{"formula": "HfS3", "sg": "P21/m", "xc": "HSE06+D3", "cell parameter a [Å]": 5.078, "b [Å]": 3.579, "lattice constant c [Å]": 9.131, "experimental value": "a = 5.092, b = 3.595, c = 8.967 Å (diffraction, on the paper's own axes)"}
{"formula": "trigonal MgHgCdTe3", "sg": "P3m1, #156", "case": "substitutional In impurity at the Hg site (site 2 of 2), 1 in 6", "xc": "r2SCAN", "cell parameter a [Å]": 4.648, "lattice constant c [Å]": 22.58, "mean dopant-site bond length (CN = 4) [Å]": 2.909, "relative change in volume per atom [%]": 1.000}
{"formula": "InGaAlSb3", "sg": "Cm", "case": "Se substituting for Sb (next to 1 Al, 1 Ga and 2 In), 1 in 18", "xc": "r2SCAN", "cell parameter a [Å]": 14.68, "b [Å]": 4.455, "lattice constant c [Å]": 6.300, "mean dopant-site bond length (CN = 4) [Å]": 2.699, "relative change in volume per atom [%]": 0.129}
{"formula": "InGaZnO4", "sg": "R3m", "case": "Se substituting for In, 1 in 4", "xc": "r2SCAN", "cell parameter a [Å]": 3.328, "lattice constant c [Å]": 25.68, "mean dopant-site bond length (CN = 6) [Å]": 2.235, "relative change in volume per atom [%]": 0.741}
{"formula": "rhombohedral LiF2H", "sg": "R-3m, #166", "case": "substitutional S impurity at the F site, 1 in 16", "xc": "r2SCAN", "cell parameter a [Å]": 3.009, "lattice constant c [Å]": 13.51, "average distance from the dopant site to its nearest neighbor [Å]": 1.436, "relative change in volume per atom [%]": 7.924}
{"formula": "SrCa2CuF8", "sg": "P-1", "xc": "r2SCAN", "cell parameter a [Å]": 3.955, "b [Å]": 5.481, "lattice constant c [Å]": 7.741}
{"formula": "diamond-cubic Ge", "sg": "Fd-3m", "case": "S substituting for Ge, 1 in 54", "xc": "PBEsol", "cell parameter a [Å]": 5.699, "mean dopant-site bond length (CN = 4) [Å]": 2.523, "relative change in volume per atom [%]": 0.652}
{"formula": "orthorhombic CaCu2O3", "sg": "Pmmn, #59", "case": "substitutional Ni impurity at the Ca site, 1 in 8", "xc": "r2SCAN", "cell parameter a [Å]": 4.074, "b [Å]": 9.907, "lattice constant c [Å]": 3.514, "mean dopant-site bond length (CN = 6) [Å]": 2.124, "relative change in volume per atom [%]": -2.798}
{"formula": "monoclinic MgH4O2I2", "sg": "C2/m, #12", "case": "substitutional Se impurity at the I site, 1 in 6", "xc": "HSE06", "cell parameter a [Å]": 10.22, "b [Å]": 8.838, "lattice constant c [Å]": 4.233, "mean dopant-site bond length (CN = 2) [Å]": 2.686, "relative change in volume per atom [%]": -1.613}
{"formula": "cubic Y2IrNi", "sg": "Fm-3m, #225", "case": "substitutional Zr impurity at the Y site, 1 in 16", "xc": "r2SCAN", "cell parameter a [Å]": 6.776, "mean dopant-site bond length (CN = 8) [Å]": 2.780, "relative change in volume per atom [%]": -0.696}
{"formula": "monoclinic BaV3O8", "sg": "P21/m, #11", "case": "substitutional K impurity at the Ba site, 1 in 4", "xc": "r2SCAN", "cell parameter a [Å]": 7.412, "b [Å]": 5.492, "lattice constant c [Å]": 8.301, "mean dopant-site bond length (CN = 12) [Å]": 3.046, "relative change in volume per atom [%]": 0.030}
{"formula": "monoclinic Mo2SSeTe2", "sg": "Pm, #6", "xc": "r2SCAN+rVV10", "cell parameter a [Å]": 5.847, "b [Å]": 3.394, "lattice constant c [Å]": 7.206}